{"compound": "BeLiAs", "space_group": "P4/nmm", "method": "WC", "bulk modulus B [GPa]": 63}
{"compound": "Ni", "method": "EAM (force field)", "bulk modulus B [GPa]": 180, "lab value": "bulk modulus 180 GPa (fcc, approximate value)"}
{"compound": "Pb2LaBa3", "space_group": "Immm", "method": "MACE-MPA-0 (machine-learned potential)", "bulk modulus B [GPa]": 22}
{"compound": "defect chalcopyrite Ga2CdSe4", "method": "PET-OMAD-S (machine-learned potential)", "bulk modulus B [GPa]": 36, "lab value": "bulk modulus 41.5 GPa (experimental value quoted from Grzechnik et al.)"}
{"compound": "LiSbSe2", "space_group": "R-3m", "method": "PBEsol", "bulk modulus B [GPa]": 43}
{"compound": "HfO2", "space_group": "Fm-3m", "system": "on the lattice of CeO2", "method": "PET-OMat-S (machine-learned potential)", "bulk modulus B [GPa]": 90, "lab value": "unstrained HfO2 (PbCl2 type, Pnma): bulk modulus 340 GPa"}
{"compound": "HfAl2CaO6", "space_group": "P4/mmm", "method": "MACE-MPA-0 (machine-learned potential)", "bulk modulus B [GPa]": 190}
{"compound": "SrBaH4", "space_group": "P4/mmm", "method": "PET-MAD-S 1.6 (machine-learned potential)", "bulk modulus B [GPa]": 31}